Simulation summary

Formula & Symmetry & Case & Functional & Remark & Result & observed \\
\hline
BaAl3Si & I4mm & (110) surface & DFT-r2SCAN & - & work function Φ 3.40 eV & - \\
ScAlCO & No. 166 & - & DFT-r2SCAN & - & cell volume per atom 11.6 Å^3/atom & volume = 11.55 Å³/atom (293 K, diffraction) \\
(1 0 3)-oriented As$_{16}$S$_{17}$ surface & No. 1 & - & r2SCAN+rVV10 & - & γ$_{surf}$ 0.16 J/m^2 & - \\
cavoite (CaV$_3$O$_7$) & - & - & DFT-r2SCAN & - & maximum altermagnetic spin splitting 0.01 eV; average AM spin splitting 0.001 eV; E(lowest non-altermagnetic order) − E(lowest altermagnetic order) 0.0 meV per magnetic atom & - \\
C$_{22}$H$_4$O$_2$F$_8$ & No. 2 & - & HSE06+D3 & - & calculated E$_{gap}$ 2.77 eV & - \\
CaLa$_2$CoO$_6$ & No. 14 & - & r2SCAN+rVV10 & - & G-modulus 60 GPa; Young's modulus E 159 GPa & - \\
Ag$_2$ZnMnO$_4$ & No. 10 & - & r2SCAN+U & - & G-modulus 40 GPa; Young's modulus E 111 GPa & - \\
Sm2MgRh2 & Immm & - & DFT-r2SCAN & - & cell volume per atom 21.6 Å^3/atom & - \\
Y$_3$GaS$_6$ & No. 36 & - & the RPA on formation and cohesion (on r2SCAN's orbitals) & - & cohesive energy in the random-phase approximation 5.23 eV atom⁻¹; E$_f$ (RPA) -2.04 eV atom⁻¹ & - \\
C$_3$O$_6$N$_8$ & No. 18 & - & r2SCAN+D4 & - & total magnetic moment per atom 0.00 μB/atom & - \\
GeTe3 & Pmm2 & - & rev-vdW-DF2 & - & total magnetic moment per atom 0.00 μB/atom & - \\
NbTe$_3$ & No. 63 & - & optB86b-vdW & - & total magnetic moment per atom 0.00 μB/atom & - \\
NaAg$_3$O$_2$ & No. 72 & - & derived from r2SCAN and from the RPA on the volume (on PBEsol's orbitals) & - & RPA-induced shrinkage -1.0 % & - \\
Na2Sn2S3 & C2/m & - & r2SCAN+rVV10 & - & total magnetic moment per atom 0.00 μB/atom & - \\
magnesium nitride chloride (Mg$_2$NCl) & No. 166 & - & DFT-r2SCAN & - & enthalpy of formation -1.38 eV atom⁻¹ & - \\
Cs$_3$HSe$_2$O$_8$ phase III & - & - & DFT-r2SCAN & - & bulk modulus K 22 GPa & - \\
(0001)-oriented Fe$_4$AlGe surface & No. 156 & - & DFT-r2SCAN & - & γ$_{surf}$ 1.49 J/m^2 & - \\
C3H6ON2 & I41/a & - & the RPA on formation and cohesion (on r2SCAN's orbitals) & - & cohesive energy in the random-phase approximation 4.22 eV atom⁻¹; E$_f$ (RPA) -0.28 eV atom⁻¹ & - \\
(10$\bar{1}$1)-oriented K$_3$NaP$_2$O$_6$F$_2$ surface & No. 164 & - & DFT-r2SCAN & perhaps lowered by a distortion & γ$_{surf}$ 0.38 J/m^2 & - \\
(11$\bar{2}$0)-oriented LuBi$_3$O$_6$ surface & No. 148 & - & DFT-r2SCAN & - & γ$_{surf}$ 0.25 J/m^2 & - \\
TaVMo & No. 74 & - & DFT-r2SCAN & - & bulk modulus K 231 GPa & - \\
alpha-silver gallate & - & - & r2SCAN for the defects, against the other code's G0W0 band edges & - & p-type limit of E$_F$ − E$_V$(G0W0) -0.39 eV; depth of the n-type pinning level below the G₀W₀ quasiparticle CBM -0.18 eV & - \\
MoFe2 Laves phase & P63/mmc & - & DFT-r2SCAN & - & bulk modulus K 201 GPa & - \\
Nd$_2$Ti$_3$O$_8$Br$_2$ & No. 60 & - & r2SCAN+rVV10 & - & theoretical density 5.39 g cm⁻³; E$_{compound}$ − E$_{competing}$ phases 17 meV per atom & - \\